Co2PdNi2 (C2/m, #12) / SevenNet-0 (machine-learned potential) (remark: without LO-TO splitting) / highest phonon wavenumber at q = 0 (without LO–TO splitting): 250 cm^-1
ScAgO (P4/nmm, #129), on the lattice of LuAgO / PBEsol+SOC / mean density of states in a window of roughly ±0.2 eV centred on E_F: 0.304 states/eV per atom
H2HgNCl (Pmma, #51), +1% uniaxial strain along [010] / optB86b-vdW / calculated direct gap E_g,dir: 2.663 eV
ruthenium(IV) oxide (P4_2/mnm, #136), +1.12% shear strain between [100] and [001] / r2SCAN / mean NN distance: 1.934 Å / shortest O–neighbor distance in the first coordination shell: 1.934 Å / longest O–X distance (X = first-shell neighbor): 1.987 Å
Ti3CoPt2Ge3 (R32, #155) / HSEsol (remark: doubtful: a missing or small moment may come from starting with too little spin, or none) / mixing enthalpy with respect to P-6m2 TiPtGe and P-6m2 TiCoGe: 12.63 meV/atom
Zn3Au4Sn (Im-3m) / PET-OMat-S (machine-learned potential) / lowest zone-center optical phonon frequency (negative if imaginary): -31.21 cm^-1
La2LuY3Bi6 (C2/m, #12) / HISS / cell volume per atom: 32.9 Å³/atom
L11 PtCu (R-3m, #166), +3% biaxial strain in the (11-20) plane / PBEsol / cell volume per atom: 13.9 Å³/atom
Ca4N2HBr (R-3m, #166) / r2SCAN (remark: doubtful) / m_h* (harmonic average over directions): 2.915 mₑ
Lu2Zn2AsSbO2 (P4mm, #99) / PET-MAD-S 1.6 (machine-learned potential) / bulk modulus B: 78 GPa
In6AlN7 (R3m) / PET-OMat-S (machine-learned potential) / elastic modulus C44: 51.40 GPa / polycrystalline Poisson's ratio ν (Hill average): 0.298 / empirical-model Hv: 8.874 GPa / longitudinal wave speed c_L in a polycrystal: 5.690 km s⁻¹ / isotropic aggregate V_S: 3.051 km s⁻¹ / Debye temperature derived from elastic moduli: 408.7 K
indium(III) phosphide (P6_3/mmc, #194) / PBEsol / cell volume per atom: 20.6 Å³/atom; vs observed: InP (F-43m): volume 25.03 Å³/atom (diffraction)